Calculated properties

GeSi7 [Amm2, #38], ε_biax = -1% in the (100) plane | Tersoff (force field) | average volume per atom: 20.1 Å3/atom
L10 FeNi, ε_biax = -1.2% in the (001) plane | MEAM (force field) | energy relative to the unstrained structure: 3.760 meV per atom | avg. in-plane stress (+ = tension): -4.460 GPa
Cr3Si-type AlMo3, ε_biax = +2.4% in the (001) plane | r2SCAN meta-GGA | D(E) averaged from about 0.2 eV below to about 0.2 eV above E_F: 0.454 states/eV per atom | energy relative to the unstrained structure: 25.55 meV per atom | avg. in-plane stress (+ = tension): 10.94 GPa
SrNbAsS6 [P312] | SevenNet-0 (machine-learned potential) | average volume per atom: 24.9 Å3/atom
CdZnO2 [P3m1], +2.4% biaxial strain in the (0001) plane, other dimensions held | DFT (PBE) (remark: without LO-TO splitting) | top zone-centre optical mode: 479 1/cm
ZnLa6SiC2 [P4/mmm, #123] | SevenNet-l3i5 (machine-learned potential) | bulk modulus K: 61 GPa
face-centered cubic Sc | DFT (PBEsol) | single-crystal elastic constant C44: 35.33 GPa
Nb5C2N3 [R-3m, #166], ε_biax = +1% in the (10-10) plane | PET-OMAD-S (machine-learned potential) | energy relative to the unstrained structure: 2.848 meV per atom | avg. in-plane stress (+ = tension): 4.255 GPa
tetragonal PbTiO3 [P4mm] | MACE-MPA-0 (machine-learned potential) (remark: doubtful: it relaxed to a cell whose proportions differ from the given one's by over 8%) | total energy with respect to the Pm-3m structure: -47.41 meV per atom
Ti5Te4 [I4/m, #87], external pressure of 8 GPa | DFT (PBE) | D(E) averaged from about 0.2 eV below to about 0.2 eV above E_F: 0.672 states/eV per atom
MnV2O6 [C2/m] | MACE-MPA-0 (machine-learned potential) | average volume per atom: 14.5 Å3/atom
SiC [P63/mmc, #194] | optB86b-vdW | average volume per atom: 16.3 Å3/atom [experiment: SiC (R3m): volume 10.33 Å³/atom (diffraction)]
Al8P7As [Cm, #8], ε_biax = -1% in the (010) plane | DFT (PBEsol) | calculated band-gap energy: 0.47 eV
Mg2CaAs2 [P-3m1, #164], (0001) biaxial strain, ε_∥ = +1.6%, ε_⊥ = 0 | PBE+D4 (remark: doubtful: the cell isn't fully relaxed) | energy relative to the unstrained structure: 3.740 meV per atom | avg. in-plane stress (+ = tension): 2.213 GPa
VNCl [Cmmm], at 4 GPa | PET-OMat-S (machine-learned potential) | average volume per atom: 13.3 Å3/atom
Hf2FeCuO6 [R3, #146] | r2SCAN+rVV10 | max. atomic spin moment m_s: 3.891 Bohr magnetons
HgCd6SeTe6 [Cm, #8] | MS2 | calculated E_g^dir: 0.590 eV
CrSe2, sheet, on the lattice of VSe2 | DFT (PBE) | calculated band-gap energy: 0.00 eV
NiPd3Si4 [R3, #146] | MACE-MPA-0 (machine-learned potential) | single-crystal elastic constant C44: 30.62 GPa
Al3Sc4N7 [R-3m, #166], ε_biax = -3% in the (0001) plane | DFT (PBEsol) | average volume per atom: 9.5 Å3/atom
Mo3WS3Se5 [P3m1, #156], ε_biax = +2.4% in the (0001) plane | DFT-LDA (remark: doubtful: the gap is so narrow that the bands may be inverted) | m_e*: 0.75 m_e
Fe5MnSe6 [P-3m1, #164], ε_biax = +2.4% in the (0001) plane | DFT (PBE) | magnetic moment per atom: 0.55 Bohr magnetons per atom
cubic PbRbCl3, external pressure of 2 GPa | r2SCAN meta-GGA | calculated band-gap energy: 2.12 eV
AuPtTi2 [P4/mmm, #123] | DFT (PBE) | formation energy: -0.63 eV/atom